rutile TaO₂ (P4₂/mnm), at 9 GPa
functional: DFT-PBEsol
average DOS within approximately ±0.2 eV of the Fermi level: 0.389 states/eV per atom

NbMo (Cmmm), +1.5% biaxial strain in the (100) plane
functional: DFT-r2SCAN
average DOS within approximately ±0.2 eV of the Fermi level: 0.656 states/eV per atom
⟨v_F⟩: 7.305 10⁵ m/s
ΔE vs. the undeformed cell: 9.386 meV per atom
mean in-plane stress σ_∥ (positive = tensile): 5.992 GPa

Ag3In4 (I4/mmm)
functional: DFT-PBEsol
average DOS within approximately ±0.2 eV of the Fermi level: 0.330 states/eV per atom

PdTl₂Si₂ (P3̄m1)
functional: revPBE
average DOS within approximately ±0.2 eV of the Fermi level: 0.340 states/eV per atom

Heusler YCu2In (Fm-3m)
functional: PW91
average DOS within approximately ±0.2 eV of the Fermi level: 0.360 states/eV per atom
⟨v_F⟩: 6.768 10⁵ m/s

Ag₂NiSn (Fm3̄m)
functional: DFT-r2SCAN
average DOS within approximately ±0.2 eV of the Fermi level: 0.506 states/eV per atom
⟨v_F⟩: 6.503 10⁵ m/s

Mn6SnGeC2 (P4/mmm), -4.5% biaxial strain in the (001) plane, other dimensions held
functional: DFT-PBE
average DOS within approximately ±0.2 eV of the Fermi level: 0.627 states/eV per atom
spin polarization near E_F: -36.11 %
largest on-site spin moment: 1.012 Bohr magnetons

ordered Sb₂S₁.₅Te₁.₅ (Immm), at 4 GPa
functional: DFT (LDA)
average DOS within approximately ±0.2 eV of the Fermi level: 0.553 states/eV per atom

TiGe (I4̄m2)
functional: DFT-PBE
average DOS within approximately ±0.2 eV of the Fermi level: 0.371 states/eV per atom

BaCaNb₂O₆ (P4/mmm), +1.5% uniaxial strain along [100]
functional: optB88-vdW
average DOS within approximately ±0.2 eV of the Fermi level: 0.250 states/eV per atom

AuCuIn₂Sn₄ (P3̄m1), -1.6% biaxial strain in the (10-10) plane
functional: PBE+D3
average DOS within approximately ±0.2 eV of the Fermi level: 0.362 states/eV per atom

WFePtNi (P4mm)
functional: LAK
average DOS within approximately ±0.2 eV of the Fermi level: 0.672 states/eV per atom
⟨v_F⟩: 3.924 10⁵ m/s
spin polarization near E_F: -3.31 %
largest on-site spin moment: 3.284 Bohr magnetons

Sn₂GeC (P3m1)
functional: PBE+SOC
average DOS within approximately ±0.2 eV of the Fermi level: 0.171 states/eV per atom

diamond-cubic Ge (Fd-3m)
functional: DFT (LDA)
average DOS within approximately ±0.2 eV of the Fermi level: 0.016 states/eV per atom
G_VRH: 50.54 GPa
Young's modulus E in the Hill approximation: 122.8 GPa
elastic tensor component C11: 121.3 GPa
elastic tensor component C12: 47.09 GPa
elastic tensor component C44: 62.15 GPa
measured: shear modulus = 55.3 GPa, Young's modulus = 132 GPa, C11 = 128.35 GPa (single crystal, 298 K), C12 = 48 GPa (diamond), C44 = 67.08 GPa (single crystal, 300 K)

Ca₄SnAs (I4mm)
functional: WC
average DOS within approximately ±0.2 eV of the Fermi level: 0.933 states/eV per atom

PbSiBi₂ (R3m)
functional: DFT-PBEsol
average DOS within approximately ±0.2 eV of the Fermi level: 0.418 states/eV per atom
⟨v_F⟩: 5.919 10⁵ m/s

CuCo2AlO4 (C2/m)
functional: DFT (LDA)
average DOS within approximately ±0.2 eV of the Fermi level: 0.371 states/eV per atom

Hg5STe4 (I4/mmm), on the lattice of Sn5STe4
functional: DFT-PBE
average DOS within approximately ±0.2 eV of the Fermi level: 0.714 states/eV per atom

MoReS2Se2, sheet, +1.6% biaxial strain in its plane
functional: revPBE
average DOS within approximately ±0.2 eV of the Fermi level: 0.588 states/eV per atom

HfNbC2 (P4/mmm)
functional: DFT-PBEsol
average DOS within approximately ±0.2 eV of the Fermi level: 0.297 states/eV per atom
⟨v_F⟩: 7.111 10⁵ m/s
G_VRH: 208.3 GPa
Young's modulus E in the Hill approximation: 503.6 GPa
elastic tensor component C11: 553.5 GPa
elastic tensor component C12: 194.2 GPa

WPCl (P-6m2)
functional: PBE+D3(BJ)
average DOS within approximately ±0.2 eV of the Fermi level: 0.640 states/eV per atom

CdCuO₂ (P3m1)
functional: DFT-PBEsol
average DOS within approximately ±0.2 eV of the Fermi level: 0.810 states/eV per atom
⟨v_F⟩: 1.731 10⁵ m/s

InScAsI (P6̄m2)
functional: DFT-r2SCAN
average DOS within approximately ±0.2 eV of the Fermi level: 0.356 states/eV per atom

LuTl₃ (Pm3̄m)
functional: PBE+D3(BJ)
remark: doubtful
average DOS within approximately ±0.2 eV of the Fermi level: 0.499 states/eV per atom

ferrite (Fe), started as Fmmm
functional: revPBE
average DOS within approximately ±0.2 eV of the Fermi level: 0.951 states/eV per atom
⟨v_F⟩: 3.981 10⁵ m/s
spin polarization near E_F: 47.43 %
largest on-site spin moment: 2.254 Bohr magnetons
measured: ordered moment = 2.2 μB (for Fe, polarized neutron diffraction)

PtHgPb₄ (I422)
functional: rSCAN
average DOS within approximately ±0.2 eV of the Fermi level: 0.381 states/eV per atom

L12 YAl₃
functional: DFT-PBEsol
average DOS within approximately ±0.2 eV of the Fermi level: 0.317 states/eV per atom
⟨v_F⟩: 7.743 10⁵ m/s

Al2NP (P-3m1)
functional: rev-vdW-DF2
average DOS within approximately ±0.2 eV of the Fermi level: 0.300 states/eV per atom
⟨v_F⟩: 9.685 10⁵ m/s

Mo₂HfCN₂ (P3m1)
functional: DFT-PBE
average DOS within approximately ±0.2 eV of the Fermi level: 0.477 states/eV per atom

RuIrSi₄ (R3̄m), +1% biaxial strain in the (0001) plane, other dimensions held
functional: PW91
average DOS within approximately ±0.2 eV of the Fermi level: 0.552 states/eV per atom

Pt₂Ga₃ (P3̄m1)
functional: DFT-PBEsol
average DOS within approximately ±0.2 eV of the Fermi level: 0.228 states/eV per atom
unscreened plasma energy averaged over polarisation directions: 5.158 eV
ab-plane unscreened plasma frequency: 5.635 eV
intraband plasma energy for polarisation parallel to the c axis: 4.039 eV
ρ_0λ averaged over transport directions: 16.80 10⁻¹⁶ Ω m²
basal-plane resistivity scaling figure of merit (ρ_0λ): 14.46 10⁻¹⁶ Ω m²

Ga (Cmce)
functional: PW91
average DOS within approximately ±0.2 eV of the Fermi level: 0.205 states/eV per atom